First-principles data

With HSE06, we obtain for FeSi-type cobalt monosilicide (uniaxial [111] strain of +1.5%) a volume of 10 Å³ per atom.
With LDA, we obtain for Ga₂PtRuTi₂ (space group P-6m2) a volume of 14 Å³ per atom.
Calculations on AlMoTi (space group P6₃/mmc) with LDA yield a volume of 15 Å³ per atom.
With PBEsol, we obtain for AgKBr₂ (space group P4/nmm) a volume of 32 Å³ per atom.
Calculations on MoTiN (space group Pmn2₁) with LDA yield a volume of 12 Å³ per atom.
Experiment gives SrCN2 (R-3m) at ambient pressure a volume of 17.12 Å³/atom (293 K, diffraction). Calculations on β-SrCN2 (space group R-3m) (at 6 GPa) with PBEsol yield a volume of 16 Å³ per atom.
With r²SCAN+D3(BJ), we obtain for AlB₂N₃ (space group P-4m2) ((001)-plane biaxial strain: +1%) a volume of 7 Å³ per atom.
Calculations on AlCuNiPd (space group I-4m2) with r2SCAN yield a volume of 12 Å³ per atom.
Calculations on Al₂GaBN₄ (space group I-4) with LDA yield a volume of 9 Å³ per atom.
Calculations on ZnCd₃Te₄ (space group Pmm2) with MACE-MPA-0 (machine-learned potential) yield a volume of 35 Å³ per atom.
Calculations on AlSiP (space group R3m) with PET-OMAD-S (machine-learned potential) yield a volume of 20 Å³ per atom.
Calculations on IrTiGe (space group P-6m2) with r2SCAN yield a volume of 15 Å³ per atom.